Computed values

r²SCAN run on monoclinic YBiO4 (C2/c), (010) surface plane, film 5.5 angstroms in thickness finished: calculated VBM–CBM gap = 1.68 eV
WC run on orthorhombic Sc5Bi (Cmmm) finished: calculated VBM–CBM gap = 0.00 eV
HSE run on Sc6Ag5Sn, (001)-oriented film, approx. thickness: 7 Å, orientation: {110} (parent cubic basis) finished: calculated VBM–CBM gap = 0.00 eV
r²SCAN run on BaSn2Ge (I-42m) finished: calculated VBM–CBM gap = 0.00 eV
GGA-PBEsol run on MgNi3PdAg4 (Imm2) finished: calculated VBM–CBM gap = 0.00 eV
HSE run on trigonal Al2C (P-3m1), (11-20) surface plane, film 4.6 angstroms in thickness finished: calculated VBM–CBM gap = 0.00 eV
TM run on W2IrRh, (110) film, about 8 Å thick, with Cu for the outermost Rh finished: calculated VBM–CBM gap = 0.00 eV
HSE run on InGa2AlO6 (R-3), (11-20) surface, 7.8 Å film finished: calculated VBM–CBM gap = 3.78 eV
GGA-PBEsol run on ZrAgAl, (100)-oriented film, ≈11 Å thick, Ag → Zn substitution at the outermost Ag sites finished: calculated VBM–CBM gap = 0.00 eV
r2SCAN+SOC run on Ta5Pd (P-1) finished: calculated VBM–CBM gap = 0.00 eV
GGA-PBEsol run on Ca2SCl2 (R-3m), sheet, 1 layer finished: calculated VBM–CBM gap = 3.63 eV
r2SCAN+SOC run on Ta3Ru (Fm-3m), (110) surface, 6.8 Å film finished: calculated VBM–CBM gap = 0.00 eV
HSE run on tetragonal Cs3ReO4 (I-42m), (100) surface plane, film 16.8 angstroms in thickness finished: calculated VBM–CBM gap = 1.92 eV
MS1 run on hexagonal LaH3O3, (0001) surface plane, film 7.6 angstroms in thickness finished: calculated VBM–CBM gap = 4.59 eV
SOGGA run on monoclinic Co2Pt5Ni3 (C2/m), (100) surface plane, film 16.3 angstroms in thickness finished: calculated VBM–CBM gap = 0.00 eV
HSEsol run on rhombohedral Y2Co3Al (R-3m) finished: calculated VBM–CBM gap = 0.00 eV
HSE run on cubic Rb2MgCdF6 (Fm-3m), (110) surface plane, film 6.0 angstroms in thickness finished: calculated VBM–CBM gap = 5.35 eV
rVV10 run on orthorhombic WSSe (Pnma) finished: calculated VBM–CBM gap = 0.93 eV [experimental value: WSSe (P3m1): optical gap 1.89 eV (film, 1 layer, 4 K, reflectance contrast and photoluminescence)]
r²SCAN run on orthorhombic V2FeGa (Ama2) finished: calculated VBM–CBM gap = 0.00 eV
HSE run on PbTe (P63/mmc), (11-20) surface, 9.0 Å film finished: calculated VBM–CBM gap = 1.10 eV [experimental value: bulk PbTe (Fm-3m): band gap 0.29 eV (powder, diffuse reflectance)]
HSE run on monoclinic ScIn3Ga4O12 (C2/m) finished: calculated VBM–CBM gap = 3.65 eV
HSE run on monoclinic Ba3In2Bi4 (C2/m), (010) surface plane, film 7.4 angstroms in thickness finished: calculated VBM–CBM gap = 0.46 eV
HSE run on orthorhombic Ca2AlGa7 (C222) finished: calculated VBM–CBM gap = 0.00 eV
HISS run on monoclinic NiBi2F8 (C2/m), atomically thin sheet, 2 monolayers (remark: not the ground state) finished: calculated VBM–CBM gap = 6.35 eV
DFT-LDA run on rhombohedral Sc4PdNi3 (R-3m), (10-10) surface plane, film 5.2 angstroms in thickness finished: calculated VBM–CBM gap = 0.00 eV
DFT-LDA run on lonsdaleite elemental silicon, (10-11) surface plane, H-capped slab of thickness 13.2 Å finished: calculated VBM–CBM gap = 0.62 eV [experimental value: bulk Si (4-layer polytype, P63/mmc): band gap 1.2 eV (optical transmission)]
HSE run on cubic V4CuTe8 (F-43m) finished: calculated VBM–CBM gap = 0.00 eV
DFT-LDA run on tetragonal Ta3Cr (P4/mmm) finished: calculated VBM–CBM gap = 0.00 eV
HSE run on tetragonal CoNi5 (P4/mmm), (101) surface plane, film 4.8 angstroms in thickness finished: calculated VBM–CBM gap = 0.00 eV
r²SCAN run on monoclinic Pd4Au2Cu5 (C2/m), (100) surface plane, film 6.4 angstroms in thickness finished: calculated VBM–CBM gap = 0.00 eV
SG4 run on Au3InGaSb, (100)-oriented film, film thickness ~8 Å, plane indexed on the ordered lattice finished: calculated VBM–CBM gap = 0.00 eV
HISS run on monoclinic Pb5HgTe6 (C2/m), (010) surface plane, film 20.3 angstroms in thickness finished: calculated VBM–CBM gap = 0.61 eV